[r2SCAN meta-GGA] WC-type molybdenum monocarbide: root-mean-square Fermi velocity = 6.10 10⁵ m/s, plasma frequency along a = 4.39 eV, plasma frequency along b = 4.39 eV, plasma frequency along c = 3.90 eV
[r2SCAN+rVV10] Mg2SnSiAs4 in I-4: volume = 25.2 Å³ per atom
[HSE06 hybrid DFT] CdZn2Te3 in Cc, temperature: 300: lattice thermal conductivity in its best direction at 300 K by the Boltzmann equation in HSE06 = 6.84 W/(m K), mean lattice thermal conductivity with one isotope of each element at 300 K by the Boltzmann equation in HSE06 = 6.56 W/(m K), share of the heat-carrying phonons' scattering that is by four-phonon collisions at 300 K by the Boltzmann equation in HSE06 = 15.9 %, free path beyond which half of the heat is carried at 300 K by the Boltzmann equation in HSE06 = 168.0 nm, lattice thermal conductivity along a at 300 K by the Boltzmann equation in HSE06 = 6.64 W/(m K), lattice thermal conductivity along b at 300 K by the Boltzmann equation in HSE06 = 6.07 W/(m K)
[HSE06 hybrid DFT] ZrMoO5 in C2/c: volume = 17.4 Å³ per atom
[HSE06+D3] hexagonal zinc metatitanate: volume = 10.1 Å³ per atom
[r2SCAN meta-GGA] Ba3O in Cmme: density = 3.20 g/cm³, energy above competing phases = 19 meV/atom, cohesive energy = 3.61 eV/atom, states at Fermi level = 0.82 per eV per atom
[HSE06 hybrid DFT] Zn3Al2O6 in R3m: computed least direct gap = 3.50 eV
[a thermal average over PBEsol's bands (fitted to HSE06's)] Be2GeSiP4 in I-4: electrons' conductivity mass on HSE06's bands = 0.389 mₑ
[r2SCAN+rVV10] zinc thioindate in R3m: volume = 22.7 Å³ per atom [experiment: volume 22.90 Å³/atom (diffraction)]
[derived from AMSET without the carriers' screening of phonons (r2SCAN's bands fitted to HSE06's, with spin-orbit coupling), and from the phonons' Boltzmann equation (r2SCAN+rVV10)] hafnium(IV) selenide in P-3m1: peak figure of merit with holes at 600 K for the lattice scaled from 300 K = 0.112
[r2SCAN+rVV10] MgAlBO4 in Pnma: net moment = 0.00 μB per atom
[r2SCAN meta-GGA] (0001) CuFeO3 surface in R-3: surface energy = 0.77 J/m²
[HSE06 hybrid DFT] AcVO4 in P21/c: computed least direct gap = 5.39 eV
[r2SCAN, with PBEsol+U's ε∞] MnPdO4 in P21/c: static permittivity = 30.4
[r2SCAN meta-GGA] (110) Pd6Ag2S surface in Fm-3m: surface energy = 1.26 J/m²
[r2SCAN meta-GGA] Sc2TcSi2 in P4/mbm: net moment = 0.00 μB per atom
[AMSET without the carriers' screening of phonons (r2SCAN's bands fitted to HSE06's, with spin-orbit coupling)] AlSiCN in P3m1: share of polar phonons in the pure crystal's scattering of holes at 600 K = 75 %, ratio of the best axis's peak power factor with holes at 600 K by AMSET to the worst axis's at that doping = 14.0, peak power factor with holes at 600 K by AMSET along the best axis = 20.2 μW/(cm K²), conductivity with 10¹⁹ holes per cm³ at 600 K by AMSET = 22 S/cm, mobility with 10¹⁹ holes per cm³ at 600 K by AMSET = 13 cm²/(V s)
[HSEsol] InAsS4 in I-4: computed least direct gap = 3.38 eV, computed band gap with spin-orbit coupling = 2.97 eV, density = 3.46 g/cm³, energy above competing phases = 75 meV/atom
[Boltzmann equation in r2SCAN] Zn3Se2S in Cc: ratio of the best direction's lattice thermal conductivity to the worst's at 300 K by the Boltzmann equation in r2SCAN = 1.14, lattice thermal conductivity in its worst direction at 300 K by the Boltzmann equation in r2SCAN = 13.71 W/(m K), mean width of the phonons, as a share of their frequency, at 300 K by the Boltzmann equation in r2SCAN = 1.20 %, mean lattice thermal conductivity at 300 K by the Boltzmann equation in r2SCAN = 14.52 W/(m K), mean lattice thermal conductivity in r2SCAN at 300 K in grains of 20 nm = 2.84 W/(m K)
[r2SCAN meta-GGA] HfZr in P-6m2: shear modulus = 53 GPa, Young's modulus = 135 GPa
[r2SCAN meta-GGA] Ru3Al2Si in Immm: bulk modulus = 245 GPa
[r2SCAN+rVV10] (201) GeBrF3 surface in Cmc21: surface energy = 0.10 J/m²
[a thermal average over PBEsol's bands (fitted to HSE06's)] BaZrN2 in P4/nmm: electrons' conductivity mass on HSE06's bands = 0.303 mₑ
[HSE06 hybrid DFT] SbO2(OH) in P21/c: computed band gap = 3.91 eV